Computed values

* WV₂TaCN₃ (P3m1): PET-OMAD-S (machine-learned potential) bulk modulus 321 GPa
* TaNb₂VO₈ (Pm): MACE-MPA-0 (machine-learned potential) bulk modulus 151 GPa
* Cd₆SeTe₅ (Cm): PET-MAD-S 1.6 (machine-learned potential) bulk modulus 39 GPa
* Ni₂PtCo₂ (R3m): PET-OMat-S (machine-learned potential) bulk modulus 200 GPa
* rock-salt InN (Fm-3m): PBEsol bulk modulus 179 GPa; vs measured: bulk modulus 170 GPa
* NaCl-type lanthanum monosulphide: WC bulk modulus 91 GPa; vs measured: bulk modulus 89 GPa (powder, synchrotron X-ray diffraction in a diamond anvil cell)
* arsenic(III) telluride (C2/m): PBE+D4 bulk modulus 35 GPa; vs measured: bulk modulus 24 GPa (powder, high-pressure X-ray diffraction)
* cristobalite-type boron arsenate: AM05 bulk modulus 55 GPa; vs measured: bulk modulus 49 GPa (powder, high-pressure X-ray diffraction)
* In₂Sr (P6/mmm): PET-MAD-S 1.6 (machine-learned potential) bulk modulus 34 GPa
* CuNb (P4/mmm): PBE bulk modulus 162 GPa
* InBN₂ (P4̄m2): r²SCAN+D3(BJ) bulk modulus 226 GPa
* GaAl2BN4 (P3m1): PET-OMAD-S (machine-learned potential) bulk modulus 213 GPa
* Fe₃Mn₂ (C2/m): MACE-MPA-0 (machine-learned potential) bulk modulus 103 GPa; vs measured: Fe3Mn2 (alloy, Fm-3m): bulk modulus 123 GPa (293 K, ultrasonic pulse-echo overlap)
* K₄PI (R3̄m): LDA (remark: doubtful: differences from other cells or methods may come from unequal k-meshes, smearings or other settings) bulk modulus 15 GPa
* Al₃Ga₂InP₆ (P31m): PET-MAD-S 1.6 (machine-learned potential) bulk modulus 78 GPa
* InGa3Se3S (P3m1): PET-OMat-S+D3(BJ) (machine-learned potential) bulk modulus 32 GPa
* lithium sulphide (P6₃/mmc): WC bulk modulus 46 GPa; vs measured: Li2S (Fm-3m): bulk modulus 52 GPa
* Ni4GeSi3 (Pm): SevenNet-0 (machine-learned potential) bulk modulus 157 GPa
* AgIrPt₂ (C2/m): SevenNet-l3i5 (machine-learned potential) bulk modulus 171 GPa
* CdAu₂Ni₄Li (Pmmm): PET-OMat-S (machine-learned potential) bulk modulus 114 GPa
* Ni₂GdSi₃ (P6/mmm): PET-OMat-S (machine-learned potential) bulk modulus 132 GPa
* barium titanium trisulfide (P3m1): optB88-vdW bulk modulus 62 GPa; vs measured: BaTiS3 (P63/mmc): bulk modulus 55.4 GPa (powder, synchrotron XRD in a diamond anvil cell)
* boron monoarsenide (P6₃/mmc), at 3 GPa: GFN1-xTB (tight binding) bulk modulus 98 GPa; vs measured: BAs (cubic, F-43m) at ambient pressure: bulk modulus 148 GPa
* ordered AgInSe₁.₇₅S₀.₂₅ (R3m): SevenNet-l3i5 (machine-learned potential) bulk modulus 58 GPa